First-principles data

compound; symmetry; system; theory; remark; result; expt.
In2AsN; P-4m2, #115; Si substituting for N (Si(N)), doped with 25% silicon; DFT-r2SCAN; -; mean density of states in a window of roughly ±0.4 eV centred on EF 0.219 states/eV per atom; -
CoNiSi4; R-3m; Ga substituting for Co, 1 in 4; DFT-PBE; -; mean density of states in a window of roughly ±0.4 eV centred on EF 0.272 states/eV per atom; -
Cu7Ag2Au3; P-4m2, #115; -; rSCAN; doubtful; mean density of states in a window of roughly ±0.4 eV centred on EF 0.231 states/eV per atom; -
ordered Ta0.5Nb0.5Si2; P2, #3; Hf substituting for Nb (Hf(Nb)) (site 1 of 2), 1/6 substitution; DFT-PBE; -; mean density of states in a window of roughly ±0.4 eV centred on EF 0.298 states/eV per atom; -
GeSi4C; P3m1, #156; neutral missing Si atom (V(Si)) (site 4 of 4), 24 atoms per supercell; r2SCAN+rVV10; doubtful; mean density of states in a window of roughly ±0.4 eV centred on EF 0.201 states/eV per atom; -
gamma-iron orthosilicate; -; -; DFT (LDA); -; "mean density of states in a window of roughly ±0.4 eV centred on EF 0.419 states/eV per atom; spin polarization ratio near the Fermi energy -88.60 %; highest spin moment of any atom 3.523 μ_B"; Fe2SiO4 (Pnma): ordered moment = 4.4 μB (single crystal, for Fe, single-crystal neutron diffraction)
GeSi14C; P3m1, #156; neutral missing Si atom (V(Si)) (site 6 of 14), 48 atoms per supercell; DFT (LDA); -; mean density of states in a window of roughly ±0.4 eV centred on EF 0.143 states/eV per atom; -
Hf3Nb2C5; R-3m; Sc substituting for Hf (site 1 of 2), 11.1% Sc; DFT-r2SCAN; -; mean density of states in a window of roughly ±0.4 eV centred on EF 0.262 states/eV per atom; -